We ran GGA-PBEsol on post-perovskite IrNaO3 (wavelength: 633, thickness: 10) and found that its least plasma energy over polarisations is 0.41 eV, its width of the clear window above the lowest plasmon is 0.29 eV, its reflectance at 633 nm is 17 %, its plasmonic quality −ε1/ε2 at 633 nm is 0.00, its lightness L* is 58 and its redness a* is -14.

We ran HSE on Ga2O3 [P-3m1] and found that its volume is 11 Å³/atom. When Ga2O3 (C2/m) is measured, the volume is 10.44 Å³/atom (273 K, diffraction).

We ran HSE on NaKHF [R3m] and found that its calculated band gap is 4.7 eV.

We ran r²SCAN+rVV10 on MnHgS2 [R3m] and found that its largest atomic moment is 4.15 μB, its magnetisation is 0.00 T and its lead of parallel spins over the best other order is -90 meV per magnetic atom.

When scandium monoselenide [P63/mmc] is calculated with phonons alone in PBEsol, at 300 K, the mean free path of electrons at 300 K is 4.8 nm.

When In3YTe4 [Pm-3m] is calculated with r²SCAN+rVV10, the formation energy is -0.7 eV/atom.

We ran r²SCAN on GaCuPtNi [P4/nmm] and found that its phonon-limited resistivity at 300 K along the best direction in r2SCAN is 4.43 μΩ cm, its ratio of the highest to the lowest resistivity by direction in r2SCAN is 1.51, its phonon-limited resistivity at 77 K by Ziman's formula in r2SCAN is 1.00 μΩ cm, its rise of the phonon-limited resistivity with temperature at 300 K in r2SCAN is 0.355 % per K, its Drude lifetime of the electrons at 300 K in r2SCAN is 28.0 fs and its plasma energy in r2SCAN is 5.53 eV.

We ran r²SCAN on ε-tantalum mononitride [P-62m] and found that its highest vibration at Γ, without the longitudinal shift is 697 cm⁻¹, its lowest optical vibration is 150 cm⁻¹ and its root-mean-square frequency of the vibrations is 452 cm⁻¹.

When TlIF4 [I4/mcm] is calculated with HSE, the electronic permittivity is 2.58, the lowest optical vibration at Γ is 27 cm⁻¹ and the highest vibration at Γ, with the longitudinal shift is 533 cm⁻¹.

When CrGaS2 [Cm] is calculated with r²SCAN+rVV10, the magnetic moment is 0.0 μB/atom.

When K2AgCoF6 [Fm-3m] is calculated with r²SCAN+U, the volume is 15 Å³/atom.

We ran r²SCAN on orthorhombic calcium titanium oxide [Pnma] and found that its formation energy is -3.4 eV/atom. In experiments on it, the formation enthalpy is -3.442 eV/atom (298 K, Kubaschewski's thermochemical tables).